DD-r²SCANH gives trigonal Cs6 O1 Te2 in P-3m1, no. 164 (pressurized to 0.5 GPa) a computed band gap of 3.39 eV.
In the lab, RbGeCl3 (P21/m) shows an optical gap of 3.9 eV (powder, UV-visible absorption edge). LDA gives RbGeCl3 in Cmcm a computed lowest direct bandgap of 2.510 eV.
r²SCAN+D3(BJ) predicts that Ga2STe2 in C2/m (+1.2% shear strain between [001] and [010]) has a hole effective mass (harmonic mean over directions) of 0.405 m0, a strain energy of 0.119 meV/atom and a shearing stress (τ) of 0.107 GPa.
Measurements on unstrained Cu2CdGeSe4 (I-42m) find a band gap of 1.29 eV (300 K). LDA gives tetragonal copper cadmium germanium selenide (under biaxial strain of -4.5% in the (100) plane, other dimensions fixed) a computed band gap of 0.00 eV.
HSE06+BSE predicts that SrLa2HfO6 in R-3 (remark: doubtful) has a ground-state direct-exciton binding energy of 0.724 eV, an excitation energy of the lowest-lying bright excitonic state of 5.183 eV and an index of refraction at 589 nm (excitons included) of 2.119.
GGA-PBEsol gives tetragonal Co3 Pd2 in P4/mmm, no. 123 (lattice fixed to that of Co3Ni2) an electronic density of states near the Fermi level (within about 0.2 eV) of 0.930 states/eV per atom, a spin polarisation near the Fermi level of -60.30 %, a Voigt–Reuss–Hill shear modulus of 178.6 GPa, a polycrystalline Young's modulus (Hill) of 473.9 GPa, an elastic constant C11 of 832.4 GPa and an elastic constant C12 of 223.4 GPa.
GGA-PBEsol predicts that Ba4Hf3Se10 in I4/mmm has a cell volume per atom of 28.5 A^3/atom.
GGA-PBEsol gives monoclinic Ag4 Co1 Ni3 in Pm, no. 6 (remark: doubtful) a magnetic moment per atom of 0.00 μ_B/atom.
HSE predicts that cubic Mg1 O6 Pb1 Ta1 Y1 in F-43m, no. 216 has a computed lowest direct bandgap of 4.705 eV and a hole effective mass (harmonic mean over directions) of 0.959 m0.
CHGNet 0.3.0 (machine-learned potential) predicts that tetragonal gadolinium orthoniobate (under biaxial strain of +1.2% in the (001) plane) has a strain energy of 2.501 meV/atom and an average in-plane stress (tensile positive) of 2.531 GPa.
rev-vdW-DF2 predicts that SnMo2Se4Te2 in P3m1 has an electronic density of states near the Fermi level (within about 0.2 eV) of 0.250 states/eV per atom.
GGA-PBEsol gives RhBiSe in P213 (at 3 GPa) a computed band gap of 0.28 eV.
r²SCAN predicts that orthorhombic B1 N1 Ti2 in Cmcm, no. 63 has an electronic density of states near the Fermi level (within about 0.2 eV) of 0.355 states/eV per atom.
HSE predicts that orthorhombic Ca3 F2 Sn1 in Cmcm, no. 63 (pressurized to 0.5 GPa) has a cell volume per atom of 22.9 A^3/atom.
As measured, Ca4 O10 Ti3 (Pbca) has a formation enthalpy of -5664.7 kJ/mol (298 K). r²SCAN gives tetragonal Ca4 O10 Ti3 in I4/mmm, no. 139 a formation enthalpy of -3.41 eV per atom.
r²SCAN0 gives monoclinic As1 Ge2 Mg2 P3 in Pm, no. 6 (uniaxially strained by -3% along [001], zero transverse strain) a strain energy of 7.834 meV/atom and a longitudinal stress in uniaxial tension (+) or compression (−) of -3.797 GPa.